DFT results

1. Cu2NiSn4 (C2/m): BEEF-vdW calculated band gap 0.00 eV
2. HfPt2S2Se4 (P-3m1): rev-vdW-DF2 density of states within about 0.2 eV of the Fermi level 0.134 states/eV per atom
3. CdO6Sc2Sn (R3), uniaxial [0001] strain of +1%, laterally clamped: GLLB-SC calculated band gap 4.89 eV
4. SeO2 (selenium dioxide) (P42/mnm): PBEsol+D3(BJ) (remark: doubtful: it includes the strain energy of another functional's geometry) formation energy -0.45 eV per atom [experimental value: SeO2 (P42/mbc): formation enthalpy -225 kJ/mol (298 K)]
5. AlB5N4P2 (R3), under biaxial strain of +0.5% in the (0001) plane: AM05 hole mass (harmonic mean over directions) 0.834 m_e
6. HgMgPb2S4 (Pmm2): SevenNet-0 (machine-learned potential) volume 23.6 Å³ per atom
7. AgSe3SrY (Cmcm), under biaxial strain of +1.5% in the (100) plane, other dimensions fixed: DFT-PBEsol mean electron effective mass 0.70 electron masses
8. AgLiPb2S3 (Cm), with the lattice vectors of NaLiPb2S3: DFT-r2SCAN calculated band gap 1.03 eV
9. ZrTe (P-6m2), -1.2% uniaxial strain along [11-20]: DFT-r2SCAN density of states within about 0.2 eV of the Fermi level 0.140 states/eV per atom, energy relative to the unstrained cell 1.085 meV/atom, uniaxial stress, positive in tension -1.215 GPa
10. Cd4Zn4Se7Te (Pmm2), +1.5% shear strain between [001] and [100]: MS0 calculated band gap 0.99 eV
11. beta-gallium(II) sulfide (P63/mmc), -0.75% [11-20] uniaxial strain: r²SCAN+D3(BJ) calculated smallest direct gap 2.304 eV [experimental value: unstrained GaS (P63/mmc): smallest direct gap 2.92 eV (modulated reflectance at room temperature)]
12. PbS (lead sulfide) (Cmcm), 8 GPa: rev-vdW-DF2 volume 22.7 Å³ per atom [experimental value: PbS (Fm-3m) at ambient pressure: volume 26.15 Å³/atom (diffraction)]
13. Hg4SSe2Te (R3m), under biaxial strain of -0.75% in the (10-10) plane: DFT-PBEsol calculated band gap 0.00 eV
14. BeMg3S2Se2 (R3m): M05 calculated band gap 4.88 eV
15. Cu6MoO8 (Pm-3), -3.6% [110] uniaxial strain: DFT-r2SCAN density of states within about 0.4 eV of the Fermi level 0.727 states/eV per atom, energy relative to the unstrained cell 1.395 meV/atom, uniaxial stress, positive in tension -1.153 GPa
16. AsCoFe (P4/nmm): DFT-PBEsol lowest optical phonon at the zone centre (negative if imaginary) 137.5 cm⁻¹
17. CdZn4S2Se3 (Imm2): DFT-HSE06 lattice constant a 3.999 Å, lattice constant b 4.015 Å, lattice constant c 28.53 Å, density 4.894 g/cm³, mean distance to the nearest neighbour 2.428 Å, shortest distance from Se to its first shell of neighbours 2.460 Å
18. Ge2IrY (Cmcm): MACE-MPA-0 (machine-learned potential) volume 19.8 Å³ per atom
19. BaC2NiO6 (R-3m): PBEsol+SOC (remark: not the ground state) net magnetic moment 0.20 μB per atom
20. Ge4SSe2SnTe2 (C2/m): DFT (LDA) (remark: doubtful: the gap is so narrow that the bands may be crossed or inverted) calculated smallest direct gap 0.140 eV
21. FIO2 (Cc): DFT (LDA) (remark: doubtful: it includes the strain energy of another functional's geometry) formation energy -0.80 eV per atom
22. rock-salt BaS (Fm-3m), +2.4% biaxial strain in the (111) plane, other dimensions held: DFT-HSE06 calculated band gap 3.16 eV [experimental value: unstrained BaS (NaCl type, Fm-3m): band gap 3.81 eV (single crystal, 2 K, indirect, X conduction band to Γ valence band)]
23. BiScO3 (bismuth scandate) (R3m): DFT-r2SCAN density 6.812 g/cm³, mean distance to the nearest neighbour 2.139 Å, lattice constant a 3.612 Å, lattice constant c 19.54 Å, mean distance from the Bi site to its 6 nearest neighbours 2.391 Å
24. Cl3HgK (Pm-3m): SCAN+rVV10 volume 28.7 Å³ per atom
25. MgPb3Se4 (P-43m): DFT-PBEsol birefringence (extraordinary less ordinary index) 0.000
26. As2CsCu4Rb (Pmm2): MACE-MPA-0 (machine-learned potential) formation energy -0.16 eV per atom
27. Mo3Nb2Ta (P2/m), under biaxial strain of -1% in the (001) plane: PET-MAD-S 1.6 (machine-learned potential) energy relative to the unstrained cell 2.207 meV/atom, mean in-plane stress, positive in tension -2.099 GPa
28. rock-salt silver fluoride: DFT-r2SCAN density of states within about 0.2 eV of the Fermi level 0.504 states/eV per atom, mean Fermi velocity 1.536 10⁵ m/s
29. Nb8Re (I4/mmm): MACE-MPA-0 (machine-learned potential) bulk modulus 201 GPa
30. GaS3Sb3Te3 (Pm), -1.5% [010] uniaxial strain: MS-B86bl reflectance at 589 nm 54.65 %, refractive index at 589 nm 4.533, refractive index at 193 nm 1.259, extinction coefficient at 193 nm 1.764
31. In4NP2Sb (P3m1), P3m1 ordering, 10% unlike pairs: DFT-r2SCAN density of states within about 0.4 eV of the Fermi level 0.091 states/eV per atom, energy relative to the P3m1 order with 40% unlike pairs -10.97 meV/atom
32. In2Si2O7 (indium disilicate) (C2/m), +1% [001] uniaxial strain: DFT-PBEsol (remark: without LO-TO splitting) highest zone-center phonon frequency 1127 cm⁻¹ [experimental value: unstrained In2Si2O7 (C2/m): highest zone-centre phonon 1175 cm⁻¹ (infrared spectroscopy)]